Calculated properties

ordered Sn₀.₅Ge₀.₂₅Si₀.₂₅ (Pm) by MACE-MPA-0 (machine-learned potential) → K0 52 GPa
ordered GaP₀.₅As₀.₅ (R3m), keeping the In₂PAs lattice by GFN1-xTB (tight binding) → K0 28 GPa
Al₄As₂PSb (P3m1) by MACE-MPA-0+D3(BJ) (machine-learned potential) → K0 84 GPa
Pb₃SnTe₄ (Cmmm) by r2SCAN → K0 42 GPa
PtSi (F4̄3m) by MACE-MPA-0 (machine-learned potential) → K0 117 GPa
ordered AlAs₀.₅Sb₀.₅ (P4̄m2), keeping the Ga₂AsSb lattice by r2SCAN → K0 68 GPa
S₁₀Sn₄Ti (P3̄m1) by MACE-MPA-0+D3(BJ) (machine-learned potential) → K0 45 GPa
Al₂As₃In (Cmc2₁) by PET-OMat-S (machine-learned potential) → K0 60 GPa
ordered Cd₀.₂Hg₀.₈S (I4̄m2) by r2SCAN → K0 59 GPa
C₂HfSi (P6₃mc) by MACE-MPA-0 (machine-learned potential) (remark: doubtful: it relaxed to a cell whose proportions differ from the given one's by over 8%) → K0 154 GPa
Ga₃PSb₂ (I4̄m2), keeping the Ga₃AsSb₂ lattice by PBEsol → K0 49 GPa
AlAsGaSb (R3m) by PET-MAD-S 1.6 (machine-learned potential) → K0 59 GPa
GeSi3O8 (C2/m) by rigid-ion Morse (force field) → K0 296 GPa
ordered Mg₀.₅Zn₀.₅F₂ (Cmmm) by PBE → K0 96 GPa
B2 MgY by PET-OMat-S (machine-learned potential) → K0 40 GPa [experiment: bulk modulus 42 GPa (Voigt average from measured stiffnesses)]
AlCo₄Mn₃ (Im3̄m) by PBEsol → K0 222 GPa
AlInO₃ (R3c) by PBEsol → K0 181 GPa
TiSiO4 (Cmmm), on the lattice of SnSiO4 by MACE-MPA-0 (machine-learned potential) → K0 144 GPa
CSi₃Sn₄ (Pm) by rev-vdW-DF2 → K0 51 GPa
rock-salt HfN by PBE → K0 269 GPa [experiment: bulk modulus 260 GPa]
Ba2TiO4 (I4/mmm), on the lattice of Sr2TiO4 by PBEsol → K0 212 GPa
AgOTeY (R3m) by SevenNet-0 (machine-learned potential) → K0 44 GPa
In3Ga2As2Sb3 (Cm) by SevenNet-l3i5 (machine-learned potential) → K0 42 GPa
rock-salt NSc by r2SCAN → K0 214 GPa [experiment: bulk modulus 221 GPa (powder, synchrotron XRD in a diamond anvil cell to 53.9 GPa)]
half-Heusler FeSbTa by r2SCAN → K0 189 GPa
N₂TaTi (P6̄) by MACE-MPA-0 (machine-learned potential) → K0 273 GPa
S₃W (P6/mmm) by PET-MAD-S 1.6 (machine-learned potential) → K0 84 GPa
BaCaO₆Zr₂ (P4/mmm) by rigid-ion Morse (force field) → K0 182 GPa
Nb5As6 (P63/mcm) by PET-OMat-S (machine-learned potential) → K0 86 GPa
BiF₄Na (R3̄m) by PET-MAD-S 1.6+D3(BJ) (machine-learned potential) → K0 50 GPa
C₃NZr₄ (Pm3̄m) by PET-OMat-S (machine-learned potential) → K0 219 GPa
AlGaLu₂O₆ (C2/m) by MACE-MPA-0 (machine-learned potential) → K0 177 GPa